First-principles data

[PBE+U] RbGdSiSe4 (space group P212121, No. 19): average volume per atom = 30.8 A^3/atom
[PET-MAD-S 1.6 (machine-learned potential)] TiSnS4 (space group Imma, No. 74), uniaxial strain ∥ [001]: -1%: average volume per atom = 21.7 A^3/atom
[PBE+D3] AuHg3O2 (space group Pmma, No. 51): average volume per atom = 19.3 A^3/atom
[PBEsol] InAl2As2P (space group P3m1, No. 156): average volume per atom = 23.7 A^3/atom
[MACE-MPA-0 (machine-learned potential)] D022 VNi3 (space group I4/mmm, No. 139), under 6 GPa: average volume per atom = 11.0 A^3/atom [measured: VNi3 (I4/mmm) at ambient pressure: volume 11.14 Å³/atom (diffraction)]
[PBEsol] rock salt tin monoselenide (space group Fm-3m, No. 225), +2% (001) biaxial strain: average volume per atom = 27.2 A^3/atom [measured: unstrained SnSe (Fm-3m): volume 27.27 Å³/atom (diffraction)]
[r2SCAN+rVV10] zinc blende boron arsenide: average volume per atom = 13.6 A^3/atom [measured: volume 13.63 Å³/atom (diffraction)]
[SevenNet-0 (machine-learned potential)] Pb4SnSe5 (space group I4/mmm, No. 139), -0.8% (001) biaxial strain: average volume per atom = 29.2 A^3/atom
[r2SCAN] Si2GeN4 (space group P1, No. 1), uniaxial strain ∥ [010]: +1%: average volume per atom = 11.1 A^3/atom
[PET-OMat-S (machine-learned potential)] LiLa4AuO8 (space group Cmmm, No. 65), uniaxial strain ∥ [001]: +3%: average volume per atom = 15.2 A^3/atom [measured: unstrained LiLa4AuO8 (Cmmm): volume 14.80 Å³/atom (diffraction)]
[SCAN] AuAl (space group Fd-3m, No. 227): average volume per atom = 16.4 A^3/atom
[PET-OMat-S (machine-learned potential)] Al4As2NSb (space group Pm): average volume per atom = 20.8 A^3/atom
[PBE] ZnSnPAs (space group Pmm2, No. 25), uniaxial strain ∥ [010]: -0.5%: average volume per atom = 24.6 A^3/atom
[CHGNet 0.3.0 (machine-learned potential)] auricupride (AuCu3), uniaxial strain ∥ [001]: +1%: average volume per atom = 13.4 A^3/atom [measured: unstrained AuCu3 (Pm-3m): volume 13.08 Å³/atom (diffraction)]
[PBEsol] Hf4Zr2SiGeO16 (space group P-4m2, No. 115): average volume per atom = 12.1 A^3/atom
[PET-OMat-S (machine-learned potential)] K3Na3Cu6As4 (space group Cm, No. 8): average volume per atom = 22.8 A^3/atom
[MACE-MPA-0 (machine-learned potential)] Ti2PdZn (space group P4/mmm, No. 123): average volume per atom = 15.8 A^3/atom
[r2SCAN] KRbH2 (space group P4/mmm, No. 123): average volume per atom = 20.9 A^3/atom
[PBE] Ca2BiTaO6 (space group I4/m), at 10 GPa: average volume per atom = 13.5 A^3/atom
[PBEsol] GaSb3SeTe5 (space group Imm2, No. 44), uniaxial strain ∥ [010]: -1%: average volume per atom = 28.5 A^3/atom
[PET-MAD-S 1.6 (machine-learned potential)] Mo2WSe9 (space group P-3m1): average volume per atom = 29.3 A^3/atom
[SevenNet-l3i5 (machine-learned potential)] Cs2NbPAs (space group Immm, No. 71) (remark: doubtful: it relaxed to a cell whose proportions differ from the given one's by over 8%): average volume per atom = 43.6 A^3/atom
[PBEsol] Hf3Co4Ni2Si6 (space group F222, No. 22): average volume per atom = 13.1 A^3/atom
[PBE] Ga4AlAsSb4 (space group Cm, No. 8): average volume per atom = 28.8 A^3/atom
[rev-vdW-DF2] WNbO4 (space group Cmmm, No. 65): average volume per atom = 11.6 A^3/atom
[PBE] Co2Au2In3Al3 (space group Pm, No. 6): average volume per atom = 18.0 A^3/atom
[r2SCAN] Sn2Sb2Se5 (space group Cm, No. 8), uniaxial strain ∥ [100]: -1%: average volume per atom = 28.7 A^3/atom
[rev-vdW-DF2] WPF (space group P-6m2, No. 187): average volume per atom = 15.0 A^3/atom
[GFN1-xTB (tight binding)] In2Al3NAs4 (space group R3m): average volume per atom = 21.6 A^3/atom
[vdW-DF-cx] VMoCl6 (space group P-31m): average volume per atom = 23.7 A^3/atom
[PBE] WO3 (tungsten(VI) oxide) (space group Pm-3m, No. 221), +1% (001) biaxial strain: average volume per atom = 14.1 A^3/atom [measured: unstrained WO3 (P21/c): volume 13.22 Å³/atom (diffraction)]
[MACE-MPA-0 (machine-learned potential)] CrMnSe2 (space group P-3m1, No. 164) (remark: not the ground state): average volume per atom = 19.3 A^3/atom